{"formula": "TaNO", "sg": "C2/m, No. 12", "xc": "DFT (PBEsol)", "lattice constant a [Å]": 13.06, "lattice parameter b [Å]": 3.866, "c-axis lattice parameter [Å]": 6.698, "mass per unit volume [g/cm3]": 8.697, "average nearest-neighbor distance [Å]": 1.947, "angle between the a and c axes of the conventional cell [degrees]": 107.6, "experiment": "a = 12.931, b = 3.874, c = 6.698 Å (powder X-ray diffraction, on the paper's own axes)"}
{"formula": "SnAg₂Te₃", "sg": "Imm2, No. 44", "xc": "SevenNet-0 (machine-learned potential)", "remark": "without LO-TO splitting", "highest optical phonon frequency at Γ [cm-1]": 165}
{"formula": "Ta₂PdS₃Se₃", "sg": "Cm, No. 8", "case": "nanosheet, 1-layer", "xc": "DFT (LDA)", "remark": "doubtful: it includes the strain energy of another functional's geometry", "enthalpy of formation [eV per atom]": -0.80}
{"formula": "ordered PtGe₀.₅Si₀.₅", "sg": "Pmn2₁, No. 31", "case": "(100) slab, 3.6 Å thick film", "xc": "PET-OMAD-S (machine-learned potential)", "surface energy per unit area [J/m2]": 1.16}
{"formula": "Li2VAlO4", "sg": "Pmmn", "case": "neutral V-on-Li antisite, 32-atom cell", "xc": "DFT (PBEsol)", "cell spin magnetic moment [Bohr magnetons]": 10, "largest single-site spin moment (m_max) [Bohr magnetons]": 1.596}
{"formula": "K2Na2H4SeS3", "sg": "Cm", "xc": "DFT (PBEsol)", "m_e* [mₑ]": 0.34}
{"formula": "boron nitride (BN)", "case": "nanosheet", "xc": "hybrid DFT (HSE06)", "ionization potential [eV]": 6.58}
{"formula": "SnGe₅", "sg": "P3m1, No. 156", "case": "(11-20) slab, d_slab = 6.3 Å, hydrogen termination", "xc": "DFT (PBE)", "calculated E_g (direct) [eV]": 1.292}
{"formula": "tetragonal caesium superoxide", "case": "barium at the cesium position, 1/8 substitution", "xc": "DFT (PBE)", "remark": "doubtful", "substitution energy E_sub [eV]": -3.06}
{"formula": "ordered Sc₀.₆In₀.₂Ga₀.₂N", "sg": "Cm, No. 8", "xc": "DFT (PBE)", "calculated band-gap energy [eV]": 1.49}
{"formula": "ordered Sn₀.₅Ge₀.₅Se₀.₅Te₀.₅", "sg": "Pm, No. 6", "case": "nanosheet, 2 monolayers", "xc": "HSE06@PBE", "calculated band-gap energy [eV]": 1.03}
{"formula": "HgPdRbCsI₆", "sg": "I-4m2, No. 119", "xc": "DFT (PBE)", "enthalpy of formation [eV per atom]": -0.89}
{"formula": "Sn3Si5C4Ge4", "sg": "P3m1", "xc": "optB88-vdW", "DOS near E_F (about ±0.4 eV) [states/eV per atom]": 0.159}
{"formula": "ordered SrZr₀.₅Ti₀.₅O₃", "sg": "I4/m, No. 87", "case": "(100) slab, 5.6 Å thick film", "xc": "LDA+U", "remark": "doubtful: it includes the strain energy of another functional's geometry", "surface energy per unit area [J/m2]": 1.39}
{"formula": "In₃AsSb₂", "sg": "Imm2, No. 44", "case": "(010) slab, 6.8 Å thick film", "xc": "DFT (PBE)", "ionization potential [eV]": 4.72}
{"formula": "ordered InAlAs₀.₂₅P₀.₇₅Bi", "sg": "Imm2, No. 44", "xc": "PET-OMat-S (machine-learned potential)", "incompressibility [GPa]": 45}
{"formula": "NbTaHfC₃", "sg": "P-3m1, No. 164", "case": "scandium at the hafnium position, 1/6 substitution", "xc": "WC", "DOS near E_F (about ±0.4 eV) [states/eV per atom]": 0.277}
{"formula": "Ti₂LaKO₆", "sg": "Amm2, No. 38", "xc": "SCAN", "calculated max. energy gap near E_F [eV]": 2.375, "calculated gap between the highest occupied and lowest unoccupied levels [eV]": 2.375}
{"formula": "SnGeSi₄", "sg": "Imm2, No. 44", "case": "(010) slab, d_slab = 4.0 Å, hydrogen termination", "xc": "hybrid DFT (HSE06)", "calculated band-gap energy [eV]": 2.31}
{"formula": "PtPdGe2", "sg": "Pmn21", "xc": "MACE-MPA-0 (machine-learned potential)", "enthalpy of formation [eV per atom]": -0.48}
{"formula": "ordered Cd₀.₆Hg₀.₂Zn₀.₂Te", "sg": "P1, No. 1", "xc": "B3LYP", "calculated band-gap energy [eV]": 1.57}
{"formula": "BeNaAs", "sg": "P6₃/mmc, No. 194", "case": "boron at the beryllium position, 1/8 substitution", "xc": "DFT (PBEsol)", "remark": "doubtful: the moment doesn't fit the electron count, so bands are partly filled on this k-mesh", "calculated max. energy gap near E_F [eV]": 0.541, "calculated gap between the highest occupied and lowest unoccupied levels [eV]": 0.000}
{"formula": "Sc2AlN3", "sg": "C2/m", "case": "(100) surface, 4.6 Å film", "xc": "DFT (PBEsol)", "work function φ [eV]": 3.29}
{"formula": "GeSb₂Se₂Te₂", "sg": "R3m, No. 160", "case": "nanosheet, 1-layer", "xc": "hybrid DFT (HSE06)", "remark": "doubtful", "electron affinity χ [eV]": 3.83}
{"formula": "ditantalum pentoxide (Ta₂O₅)", "sg": "Pmmn, No. 59", "case": "(010) slab, 19.7 Å thick film", "xc": "HSE06@PBE", "ionization potential [eV]": 6.84}
{"formula": "rutile vanadium(IV) oxide", "sg": "P4₂/mnm, No. 136", "case": "(001) slab, 7.0 Å thick film", "xc": "DFT (PBEsol)", "DOS near E_F (about ±0.2 eV) [states/eV per atom]": 0.472, "spin polarization near the Fermi level [%]": 81.25, "largest single-site spin moment (m_max) [Bohr magnetons]": 0.916}
{"formula": "YAlO₃", "sg": "P3m1, No. 156", "case": "(11-20) slab, 9.9 Å thick film", "xc": "DFT (LDA)", "ionization potential [eV]": 5.03}
{"formula": "Ni3Fe", "case": "(111) film, about 8 Å thick, with Co for the outermost Ni", "xc": "revPBE", "work function φ [eV]": 4.64}
{"formula": "PtPd₃Sc₄Sb₄", "sg": "P-43m, No. 215", "xc": "DFT (PBEsol)", "shear modulus (VRH average) [GPa]": 52.91, "Young's modulus E in the Hill approximation [GPa]": 137.5, "ω_max(Γ) of the simulation cell [cm-1]": 247.4, "mixing enthalpy with respect to F-43m ScPdSb and F-43m ScPtSb [meV atom⁻¹]": 1.363, "isotropic Poisson ratio (VRH)": 0.300, "polycrystalline longitudinal sound velocity [km s⁻¹]": 4.852}
{"formula": "PdCo", "sg": "R-3m, No. 166", "xc": "DFT (PBE)", "net magnetization [μB per atom]": 1.12, "experiment": "PdCo (phase not stated): saturation moment per atom 1.16 μB"}
{"formula": "Al₃Cu₂", "sg": "P-3m1, No. 164", "case": "(10-11) slab, 8.8 Å thick film", "xc": "DFT (PBEsol)", "remark": "doubtful: it includes the strain energy of another functional's geometry", "surface energy per unit area [J/m2]": 1.19}
{"formula": "La3Mg", "sg": "Pm-3m", "case": "(111) surface, 5.8 Å film", "xc": "optB88-vdW", "DOS near E_F (about ±0.2 eV) [states/eV per atom]": 1.425}